Compound; Symmetry; Functional; Atomic volume [Å3/atom]; experiment
SrIn2P2; P6_3/mmc; PBE; 27; volume = 25.86 Å³/atom (90 K, diffraction)
Y4As2Se3; P-6m2; r²SCAN; 28; -
Cd3Hg2S2Te3; Cm; LDA; 29; -
Nb6C2N; P312; PBEsol; 13; -
Co; Fm-3m; PBEsol; 10; volume = 11.17 Å³/atom (diffraction)
Zn2SO; P4/mmm; AM05; 13; -
C54 TiGe2; Fddd; MACE-MPA-0 (machine-learned potential); 16; volume = 15.97 Å³/atom (diffraction)
orthorhombic caesium lead bromide; -; SevenNet-0 (machine-learned potential); 41; volume = 39.66 Å³/atom (293 K, diffraction)
Y2ScInN4; R-3m; SevenNet-l3i5 (machine-learned potential); 14; -
LiMgAg2; P4/mmm; PBE; 17; -
TiTaMoSi6; P2; PBEsol; 14; -
indium monobismuthide (InBi); F-43m; PBEsol; 38; InBi (P4/nmm): volume = 29.88 Å³/atom (diffraction)
SnPb2CdZnSe5; Cm; PET-OMat-S (machine-learned potential); 27; -
LiAg; I4_1/amd; PET-OMat-S (machine-learned potential); 16; LiAg (Pm-3m): volume = 15.90 Å³/atom (diffraction)
Cs3RbH4; Pm-3m; PBEsol; 30; -
zinc orthosilicate-II; -; SevenNet-0 (machine-learned potential); 12; Zn2SiO4 (R-3): volume = 12.42 Å³/atom (diffraction)
Al2InGaTe2Se2; C2; AM05; 27; -
osbornite (titanium(III) nitride); -; GFN1-xTB (tight binding); 9; volume = 9.49 Å³/atom (diffraction)
SiWO4; Cmmm; PET-OMAD-S (machine-learned potential); 9; -
CaCu5-type GdCo5; -; PET-OMat-S (machine-learned potential); 14; volume = 14.16 Å³/atom (diffraction)
diamond cubic elemental silicon; Fd-3m; PET-OMat-S (machine-learned potential); 20; volume = 20.02 Å³/atom (diffraction)
cobalt monoboride (CoB); Pnma; PBEsol; 8; volume = 7.86 Å³/atom (diffraction)
MgGeP2; I-42d; PBEsol; 22; -
In5PAs4; I-4m2; SevenNet-l3i5 (machine-learned potential); 29; -
Fe3Co2Ni; Cmmm; PBE; 11; -
Ti4Al3Si5; Cm; r²SCAN; 15; -
LiBiSeTe; Pmn2_1; PBEsol; 27; -
B31 manganese monophosphide; -; PBE; 12; volume = 12.34 Å³/atom (diffraction)
Ge5C; I-4m2; MACE-MPA-0 (machine-learned potential); 19; -
InGa2Sb3; Imm2; PET-MAD-S 1.6+D3(BJ) (machine-learned potential); 30; -
In2Ga3AlAs6; Cm; PBEsol; 24; -
TiMoN2; P-3m1; PET-OMAD-S (machine-learned potential); 10; -